DFT results

[vdW-DF3-opt2] geikielite (MgTiO3): lattice parameter a = 5.064 angstrom, cell parameter along the c axis = 13.903 angstrom; vs observed: a = 5.054, c = 13.905 Å (geikielite, powder, 298 K, after cooling from 890 C, X-ray diffraction)
[SCAN] α-SnO [P4/nmm]: V/N = 17.6 Å3/atom; vs observed: volume = 17.48 Å³/atom (diffraction)
[r²SCAN0] rock-salt SmTe [Fm-3m], 4f electrons in the valence: magnetic moment per atom = 3.00 μB/atom
[r²SCAN-L] monoclinic KPb2Cl5 [P21/c] (remark: it relaxed far from the starting structure): calculated lowest direct bandgap = 4.03 eV; vs observed: band gap = 4.79 eV (monoclinic)
[SCAN] C15 LaRh2 [Fd-3m]: lattice parameter a = 7.622 angstrom; vs observed: a = 7.64 Å (C15 Cu2Mg type)
[HSE06, corrected for spin-orbit coupling] Tb4GaSbS9 [Aea2] (remark: 4f levels left out): calculated lowest direct bandgap = 3.10 eV; vs observed: band gap = 2.44 eV (orthorhombic)
[B3LYP] gamma-CuI [F-43m]: V/N = 30.1 Å3/atom; vs observed: volume = 27.74 Å³/atom (diffraction)
[DFT-PBEsol] tetragonal MgF2, on the r2SCAN structure (remark: on the structure from r²SCAN): high-frequency dielectric constant ε_∞ = 2.04; vs observed: electronic permittivity = 1.91 (rutile)
[rVV10] Ti3GeC2 MAX phase (remark: the same as without the splitting, since it is a metal in rVV10): frequency of the highest optical mode at Γ with LO–TO splitting = 643 cm^-1
[HSEsol] orthorhombic LiMgVO4 [Cmcm]: formation enthalpy = -2.65 eV/atom
[PBE0] KBH4 [P42/nmc]: calculated lowest direct bandgap = 8.18 eV
[LAK] monoclinic Mg7Si4O14(OH)2 [C2]: calculated lowest direct bandgap = 5.57 eV
[r²SCAN+rVV10] tetragonal BiCuOSe [P4/nmm]: lattice parameter a = 3.902 angstrom, cell parameter along the c axis = 8.955 angstrom; vs observed: a = 3.929, c = 8.929 Å (powder XRD)
[optB88-vdW] rock-salt BaO [Fm-3m]: elastic tensor component C33 = 134 GPa, elastic tensor component C44 = 34.6 GPa, elastic tensor component C66 = 34.6 GPa; vs observed: C44 = 34 GPa (single crystal, single-crystal ultrasonics)
[an optimally tuned hybrid with spin-orbit coupling] BaSn2S5 [Pccn], on the r2SCAN+rVV10 structure: calculated lowest direct bandgap = 2.92 eV
[vdW-DF2] gillespite (BaFeSi4O10): modulus of elasticity in shear (isotropic) = 27.9 GPa, polycrystalline Young's modulus E = 75.2 GPa, isotropic Poisson ratio ν = 0.347, elastic tensor component C11 = 157 GPa, elastic tensor component C12 = 84.1 GPa, elastic tensor component C13 = 53.5 GPa